Calculated properties

When HfNb2TiO8 in Pm, no. 6 (+2.4% strain applied along the [100] axis) is calculated with SevenNet-0 (machine-learned potential), the atomic volume is 12.1 Å³/atom.

We ran PET-OMAD-S+D3(BJ) (machine-learned potential) on CdZnTe2 in P3m1, no. 156 and found that its atomic volume is 29.9 Å³/atom.

When cubic PZO (at p = 2 GPa) is calculated with SCAN, the atomic volume is 14.2 Å³/atom. Experiment gives PbZrO3 (Pbam) at ambient pressure a volume of 14.25 Å³/atom (300 K, diffraction).

When W2Mo5 in C2/m (at 2.5 GPa) is calculated with DFT-r2SCAN, the atomic volume is 15.6 Å³/atom.

We ran PET-OMat-S+D3(BJ) (machine-learned potential) on WMo2S4Se2 in Cm, no. 8 (+1.5% strain applied along the [010] axis) and found that its atomic volume is 18.4 Å³/atom.

We ran PET-OMat-S (machine-learned potential) on Pb in Im-3m and found that its atomic volume is 31.6 Å³/atom. When Pb (Fm-3m) is measured, the volume is 30.32 Å³/atom (diffraction).

We ran PBE+U on Ba3TiV2O9 in P-3m1 and found that its atomic volume is 13.4 Å³/atom.

We ran DFT-PBE on SnGe2Se3 in Cm, no. 8 ((001) in-plane biaxial strain of +0.8%) and found that its atomic volume is 25.6 Å³/atom.

When HfSnO4 in Cmmm, no. 65 ((001) in-plane biaxial strain of -0.5%) is calculated with DFT-PBEsol, the atomic volume is 12.3 Å³/atom.

We ran PET-OMat-S (machine-learned potential) on MgCdZn2O4 in Amm2 and found that its atomic volume is 14.0 Å³/atom.

We ran MACE-MPA-0 (machine-learned potential) on CdZnGe4O10 in Amm2, no. 38 and found that its atomic volume is 11.8 Å³/atom.

We ran DFT (LDA) on GeSb2Se4 in R3m and found that its atomic volume is 25.0 Å³/atom.